{"formula": "3R-molybdenum ditelluride", "case": "two-dimensional crystal, number of layers: 3", "xc": "PW91", "calculated Eg (direct) [eV]": 0.953, "expt.": "bulk MoTe2 (P63/mmc): smallest direct gap 1.03 eV (room-temperature photoluminescence)"}
{"formula": "Zn5CdS6", "sg": "P3m1, No. 156", "case": "neutral sulfur vacancy defect (site 1 of 6), 36-atom cell, chemical potentials of the pure elements", "xc": "PBE+D3", "remark": "doubtful: it includes the strain energy of another functional's geometry", "E_f [eV]": 3.77}
{"formula": "Cd2SSe", "sg": "P3m1", "xc": "HSE06@PBE", "calculated Eg (direct) [eV]": 1.463}
{"formula": "(100)-oriented θ-alumina surface", "case": "11.6-Å-thick slab", "xc": "LDA", "remark": "doubtful: it includes the strain energy of another functional's geometry", "surface formation energy [J/m2]": 1.18, "expt.": "Al2O3 (phase not stated): mean surface energy 0.905 J/m² (face)"}
{"formula": "ordered Hf0.5Ti0.5Si2", "sg": "Pm, No. 6", "xc": "PBEsol", "electronic DOS in a window of about ±0.4 eV centered on the Fermi energy [states/eV per atom]": 0.270}
{"formula": "α-lithium aluminate", "sg": "R-3m, No. 166", "case": "substitutional germanium on the aluminum site, biaxial ε∥ = +1% in (0001) ({111} in cubic indices), 1/13 substitution", "xc": "PBEsol+D3(BJ)", "total magnetic moment per cell [μB]": 1, "largest atomic spin magnetic moment [μB]": 0.272}
{"formula": "(11-20)-oriented ordered Mg0.5Cd0.5Te surface", "sg": "R3m, No. 160", "case": "11.4-Å-thick slab", "xc": "r²SCAN", "ionisation energy [eV]": 5.79}
{"formula": "In8P3As5", "sg": "Pm", "case": "neutral As vacancy (site 2 of 5), 32-atom cell, from the pure elements", "xc": "PBEsol", "E_f [eV]": 2.28}
{"formula": "Si2SnC", "sg": "P31m", "xc": "PW91", "remark": "doubtful: it includes the strain energy of another functional's geometry", "formation enthalpy [eV/atom]": 0.35}
{"formula": "MoWVSi6", "sg": "Fmm2, No. 42", "xc": "PBE", "remark": "doubtful: it includes the strain energy of another functional's geometry", "formation enthalpy [eV/atom]": -0.40}
{"formula": "(110)-oriented α′-FeCo surface", "case": "6.0-Å-thick slab", "xc": "LDA", "work function Φ [eV]": 4.31}
{"formula": "(100)-oriented Ni2HfSi2 surface", "sg": "I4/mmm, No. 139", "case": "5.6-Å-thick slab", "xc": "PBE", "electronic DOS in a window of about ±0.2 eV centered on the Fermi energy [states/eV per atom]": 0.748}
{"formula": "ZrHfS2Te2", "sg": "P3m1, No. 156", "case": "neutral hafnium on the zirconium site, 24 atoms/cell", "xc": "r2SCAN+D3(BJ)", "electronic DOS in a window of about ±0.4 eV centered on the Fermi energy [states/eV per atom]": 0.122}
{"formula": "zirconium disulfide (ZrS2)", "sg": "P21/c, No. 14", "case": "(001) face, 6.2-Å-thick slab", "xc": "PBEsol", "mean nearest-neighbor separation [Å]": 2.424, "film thickness (nucleus to nucleus) [Å]": 5.577, "smallest interatomic separation [Å]": 2.290}
{"formula": "Hf3S4Se2", "case": "neutral selenium vacancy defect in a sheet, 27 atoms/cell", "xc": "r²SCAN", "calculated largest energy gap near the Fermi level [eV]": 1.778, "calculated HOMO-LUMO gap [eV]": 0.000}
{"formula": "hexagonal zinc selenide", "case": "neutral zinc vacancy defect, in-plane strain: +2% biaxial, plane: (0001), cell size: 36 atoms, μ_Se at the Se-rich limit", "xc": "PBE", "E_f [eV]": 1.91}
{"formula": "NbLi2SbO6", "sg": "R3, No. 146", "case": "neutral lithium interstitial, 40-atom cell, chemical potentials of the pure elements", "xc": "LAK", "remark": "doubtful: it includes the strain energy of another functional's geometry", "E_f [eV]": -0.62}
{"formula": "In5Al2GaP3Sb5", "sg": "Pm", "xc": "SevenNet-l3i5 (machine-learned potential)", "VRH shear modulus G [GPa]": 19.87, "VRH Young's modulus [GPa]": 52.12, "ω_max(Γ) of the simulation cell [cm^-1]": 382.6, "In5Ga3P3Sb5–In5Al3P3Sb5 mixing energy (Pm endmembers as reference) [meV atom⁻¹]": -0.274, "VRH Poisson's ratio": 0.311, "empirical Vickers hardness estimate [GPa]": 3.001}
{"formula": "(110)-oriented chalcopyrite magnesium silicon arsenide surface", "case": "4.2-Å-thick slab", "xc": "PBE", "electron affinity (EA) [eV]": 4.24}
{"formula": "HfSiC2", "sg": "R3m, No. 160", "case": "neutral hafnium on the silicon site, biaxially strained by +2.25% in the (0001) plane (ordered-cell indices), supercell of 28 atoms", "xc": "HSE06@PBE", "calculated largest energy gap near the Fermi level [eV]": 1.757, "calculated HOMO-LUMO gap [eV]": 1.757}
{"formula": "Al4PAs2Sb", "sg": "P3m1", "xc": "PBE", "calculated largest energy gap near the Fermi level [eV]": 0.429, "calculated HOMO-LUMO gap [eV]": 0.429}
{"formula": "YCBr", "sg": "C2/m, No. 12", "case": "two-dimensional crystal, layer number N = 1", "xc": "vdW-DF-cx", "work function Φ [eV]": 4.67}
{"formula": "diiron arsenide (Fe2As)", "sg": "P4/nmm, No. 129", "case": "(001) face, 11.6-Å-thick slab", "xc": "PBEsol", "magnetic moment [Bohr magnetons per atom]": 1.09}
{"formula": "InAl2ScN4", "sg": "Cm, No. 8", "xc": "PBE", "ω_max(Γ) of the simulation cell [cm^-1]": 673.6, "Sc3InN4–Al3InN4 mixing energy (C2/m endmembers as reference) [meV atom⁻¹]": 49.59}
{"formula": "(0001)-oriented SrIn3 surface", "sg": "P63/mmc, No. 194", "case": "10.0-Å-thick slab", "xc": "PBEsol", "remark": "doubtful", "electronic DOS in a window of about ±0.2 eV centered on the Fermi energy [states/eV per atom]": 0.535}
{"formula": "ordered MoS1.5Te0.5", "sg": "P21/m, No. 11", "case": "two-dimensional crystal, layer number N = 1", "xc": "PBE+D3(BJ)", "calculated Eg (direct) [eV]": 1.500}
{"formula": "Sn3Ge3N8", "sg": "P-6", "case": "neutral H interstitial, 28-atom cell", "xc": "PBE", "total magnetic moment per cell [μB]": 1, "largest atomic spin magnetic moment [μB]": 0.353}
{"formula": "SrBaGe2O6", "sg": "P4/mmm, No. 123", "case": "neutral strontium on the barium site, 40-atom cell, chemical potentials of the pure elements", "xc": "PET-MAD-S 1.6 (machine-learned potential)", "E_f [eV]": -0.55}
{"formula": "Li2GeTeO6", "sg": "R3, No. 146", "xc": "PBEsol+D3(BJ)", "remark": "doubtful: it includes the strain energy of another functional's geometry", "formation enthalpy [eV/atom]": -1.77}
{"formula": "Zn4SiGe3N8", "sg": "P1, No. 1", "xc": "PBE+D3(BJ)", "calculated bandgap energy [eV]": 1.83}
{"formula": "β-diniobium nitride", "sg": "P-31m, No. 162", "case": "neutral nitrogen vacancy defect (site 2 of 2), supercell of 27 atoms, under niobium-rich conditions", "xc": "PET-OMAD-S (machine-learned potential)", "E_f [eV]": 0.91}
{"formula": "(11-20)-oriented InY2 surface", "sg": "P63/mmc, No. 194", "case": "10.6-Å-thick slab", "xc": "PBEsol", "work function Φ [eV]": 3.51}